First-principles data

When KYMg4Se4S2 (P-3m1) (temperature: 300) is calculated with HSE06 hybrid DFT, the lattice thermal conductivity along the most conductive direction at 300 K from the Boltzmann transport equation with HSE06 is 9.28 W/(m·K), the Tr(κ$_{L}$)/3 of the isotope-pure crystal at 300 K from the phonon Boltzmann equation with HSE06 is 7.21 W/(m·K), the τ$_{4ph}$⁻¹/τ$_{tot}$⁻¹ for heat-carrying phonons at T = 300 K (HSE06, Boltzmann equation) is 13.0 %, the phonon mean-free-path at a normalised accumulated thermal conductivity of 0.5 at 300 K (Peierls–Boltzmann equation, HSE06) is 28.8 nm, the κ$_{lat}$ (a axis, 300 K, HSE06 BTE) is 9.28 W/(m·K) and the lattice contribution to the thermal conductivity along b at 300 K (Boltzmann transport, HSE06 hybrid functional) is 9.28 W/(m·K).
We ran r2SCAN meta-GGA on YMnC2 (Cmcm) and found that its shear elastic modulus is 118 GPa and its E is 289 GPa.
We ran HSE06 hybrid DFT on tetragonal Au$_{2}$CuO$_{4}$ (I4$_{1}$/a) and found that its calculated min. direct gap is 2.68 eV, its ρ is 7.94 g/cm^3 and its E$_{compound}$ − E$_{competing}$ phases is 74 meV/atom.
We ran PBEsol, from the optical spectrum on Ca2Y6SbSe7 (Fm-3m) (wavelength: 555, thickness: 200) and found that its intraband plasma frequency is 3.39 eV.
We ran r2SCAN meta-GGA on a (11-26) slab of rhombohedral BiSn$_{4}$ (R-3m) and found that its surface energy is 0.46 J/m2.
We ran r2SCAN+DMFT at 600 K with a fixed double counting on Heusler SnCo$_{2}$Sc (double counting: fixed, bands: r2scan, kelvin: 600) (remark: with mostly assumed scattering) and found that its κ$_{e}$(600 K) from paramagnetic DMFT is 10.9 W/(m·K).
When a (201) slab of monoclinic Sc$_{2}$OSe$_{2}$ (C2/m) is calculated with r2SCAN+rVV10, the surface energy is 0.60 J/m2.
When tetragonal Pt$_{4}$Cu$_{5}$O$_{9}$ (I-42m) is calculated with r2SCAN+U, the calculated E$_{g}$ is 1.13 eV.
We ran optB86b-vdW on orthorhombic Nd$_{2}$SbTe$_{5}$ (Amm2) (remark: 4f moments left out) and found that its net magnetic moment μ is 0.00 μ_B/atom.
We ran HSE06 hybrid DFT on tetragonal Cu$_{2}$PbGeS$_{4}$ (I-42m) and found that its calculated min. direct gap is 2.41 eV, its calculated fundamental gap including spin–orbit effects is 1.44 eV, its ρ is 5.22 g/cm^3 and its E$_{compound}$ − E$_{competing}$ phases is 37 meV/atom. Experiment gives Cu2PbGeS4 (P31) a smallest direct gap of 1.78 eV (powder, diffuse reflectance). Experiment gives Cu2PbGeS4 (trigonal) a band gap of 1.55 eV.
When trigonal Sb$_{2}$Te$_{2}$Se (P-3m1) is calculated with r2SCAN+rVV10, the ρ is 6.09 g/cm^3, the E$_{compound}$ − E$_{competing}$ phases is -9 meV/atom and the cohesive energy (E$_{coh}$) is 2.83 eV per atom.
We ran HSE06 with independent particles, at long wavelengths on zinc silicate-II and found that its static birefringence Δn (HSE06, IPA) is 0.014 and its static refractive index (HSE06, independent-particle approximation) is 1.70. Experimentally, Zn2SiO4 (rhombohedral, R-3) has a size of the birefringence of 0.02. Experimentally, Zn2SiO4 (willemite, R-3) has a refractive index of 1.69 (at 589 nm).